RbPb2PBr2 [P-6m2, No. 187], +1% biaxial strain in the (0001) plane by RPBE → lowest optical phonon at the zone centre (negative if imaginary) 24.86 cm⁻¹
gray As, +1.2% uniaxial strain along [1-100] by SevenNet-l3i5+D3(BJ) (machine-learned potential) → lowest optical phonon at the zone centre (negative if imaginary) 162.6 cm⁻¹
SnSi3O8 [C2/m], -0.5% biaxial strain in the (100) plane by PBE → volume 9.0 Å³/atom
Te2Ta2Se9 [Fdd2, No. 43] by PBEsol → hole mass (harmonic mean over directions) 0.793 m_e
ZrCu2Hg [Fm-3m] by PBE → density of states within about 0.2 eV of the Fermi level 0.347 states/eV per atom, mean Fermi velocity 5.523 10⁵ m/s, shear modulus (Hill average) 48.15 GPa, Young's modulus (Hill average) 127.7 GPa, elastic constant C11 156.5 GPa, elastic constant C12 105.8 GPa
SbAlAs2 [P3m1] by PBEsol (remark: doubtful) → density of states within about 0.2 eV of the Fermi level 0.139 states/eV per atom
β-CdP2 [P43212] by PET-OMat-S (machine-learned potential) → volume 24.0 Å³/atom; vs measured: volume = 23.04 Å³/atom (diffraction)
TiNbN2 [P4/mmm, No. 123] by PBEsol → density of states within about 0.2 eV of the Fermi level 0.430 states/eV per atom, mean Fermi velocity 8.430 10⁵ m/s